Simulation summary

compound & symmetry & system & theory & remark & result & experiment \\
\hline
Ni5Li2Sn & I4/mmm, No. 139 & - & optB88-vdW & - & computed band gap Eg 0.00 eV & - \\
BaSnCl4 & P4/mmm, No. 123 & - & PET-MAD-S 1.6 (machine-learned potential) & - & Voigt–Reuss–Hill shear modulus 11.17 GPa; polycrystalline Young's modulus (Hill) 30.54 GPa; c11 55.39 GPa; c12 34.25 GPa; c13 24.05 GPa; c33 68.63 GPa & - \\
C6H10Cl4N4Pt & P-1, No. 2 & external pressure of 2 GPa & r2SCAN+D3(BJ) & - & volume 11.1 A^3/atom & C6H10Cl4N4Pt (P-1) at ambient pressure: volume = 12.77 Å³/atom (293 K, diffraction) \\
CrMn2AlB4 & Pmmm, No. 47 & - & HSE & - & minimum optical phonon frequency ω_min at the Γ point (imaginary modes negative) 164.6 cm⁻¹ & - \\
CaLa2TiO6 & R-3, No. 148 & - & AM05 & doubtful: it includes the strain energy of another functional's geometry & formation enthalpy -3.24 eV atom⁻¹ & - \\
CdRuNi2C & P4/mmm & +4.5% uniaxial strain along [100] & r2SCAN+rVV10 & - & volume 12.1 A^3/atom & - \\
SrY2Cl8 & P4/mmm & - & GGA-PBEsol & - & bulk elastic modulus 39 GPa & - \\
MnCrP2 & P63/mmc, No. 194 & - & GGA-PBEsol & - & c13 151.8 GPa; c33 381.5 GPa; c44 201.3 GPa; largest single-site spin moment (m_max) 1.261 Bohr magnetons; ν_VRH 0.235; polycrystalline longitudinal elastic wave velocity vl 7.575 km/s & - \\